Simulation summary

Zr₂Mo₂C₃Si (#186) | GGA-PBEsol | lowest optical phonon at the zone centre (negative if imaginary) 62.84 cm⁻¹
manganese diboride (#191), +0.8% biaxial strain in the (0001) plane | GGA-PBEsol | volume 7.5 Å³/atom; vs experiment: unstrained MnB2 (P6/mmm): volume 7.93 Å³/atom (diffraction)
ordered InGa₀.₅Al₀.₅O₃ (#8), +1.5% biaxial strain in the (001) plane | MACE-MPA-0 (machine-learned potential) | energy relative to the unstrained cell 3.092 meV/atom | mean in-plane stress, positive in tension 2.562 GPa
Al₆As₅Sb (#8) | PET-OMat-S (machine-learned potential) | volume 24.6 Å³/atom
In (Im-3m) | GGA-PBE | volume 27.9 Å³/atom; vs experiment: In (I4/mmm): volume 25.49 Å³/atom (diffraction)
Hg4SSe2Te (P3m1) | Stillinger-Weber (force field) | lowest optical phonon at the zone centre (negative if imaginary) 29.35 cm⁻¹
GeSi₂O₆ (#5), +3% uniaxial strain along [100], other dimensions held | rigid-ion Morse (force field) | energy relative to the unstrained cell 2.887 meV/atom | uniaxial stress, positive in tension 2.344 GPa
ordered Mg₀.₇₅Cd₀.₂₅F₂ (#10) | GGA-PBEsol | volume 12.0 Å³/atom
Ho₂Eu₂C₅ (#55) | PBE+U | energy of formation -0.01 eV/atom
V₂Ru₂O₇ (#227) | r²SCAN | net moment 0.72 μB/atom
ordered Sb₂Se₀.₅Te₂.₅ (#8), at 3 GPa | HSEsol (remark: doubtful: the gap is so narrow that the bands may be crossed or inverted) | calculated smallest direct gap 0.147 eV
Si₃H (#164), -1% biaxial strain in the (0001) plane | PBEsol0 | calculated smallest direct gap 3.009 eV
hcp cobalt (#194) | GGA-PBEsol | density of states within about 0.2 eV of the Fermi level 0.852 states/eV per atom | spin polarisation near the Fermi level -62.55 % | largest spin moment on one atom 1.553 μB; vs experiment: ordered moment 1.72 μB (for Co, 0 K, neutron diffraction)
HfZrBr3Cl3 (P31m), at 0.5 GPa | PBE+D3(BJ) | change in volume -3.419 %
Cs₃AuTe (#194), at 4 GPa | r2SCAN+D3(BJ) | volume 45.1 Å³/atom
NbW₂CN₂ (#156) | PET-OMat-S (machine-learned potential) | bulk modulus 340 GPa